* GeSe (P21/m): HSE calculated band gap 0.42 eV; vs experiment: GeSe (Pnma): band gap 1.2 eV (optical)
* Cr2Si5O12 (C2): r2SCAN linear response, Monte Carlo Néel temperature by linear response 212 K
* MnFe3O2(PO4)2 (C2): r2SCAN+U largest atomic moment 4.18 μB, magnetisation 0.00 T, lead of parallel spins over the best other order -87 meV per magnetic atom
* V3W2B4C3 (P-6m2): r²SCAN volume 8.9 Å³/atom
* HfTi3O5 (P-1): r2SCAN+U volume 11.6 Å³/atom
* Be8Ni9Cr13Sn2O40 (P-1): r²SCAN volume 9.6 Å³/atom
* Fe2Ni2Ir (Cmcm): r²SCAN density 11.62 g/cm³, energy above competing phases 49 meV/atom, cohesive energy 5.26 eV/atom, states at Fermi level 0.41 per eV per atom
* RuWO6 (R-3): r2SCAN+rVV10 largest atomic moment 0.70 μB, magnetisation 0.00 T, size of the spin polarisation at Fermi level 0.00 %, lead of parallel spins over the best other order -22 meV per magnetic atom
* alpha-Bi2O3: r²SCAN energy of formation -1.28 eV/atom; vs experiment: formation enthalpy -138 kcal/mol (298 K)
* Co3Rh5 (Amm2): r²SCAN bulk modulus 245 GPa
* TiCu3Au2 (Cmcm): r²SCAN density 12.26 g/cm³, energy above competing phases 25 meV/atom, cohesive energy 4.09 eV/atom, states at Fermi level 0.37 per eV per atom
* ZnZrN (I4/mmm): r²SCAN calculated band gap 0.00 eV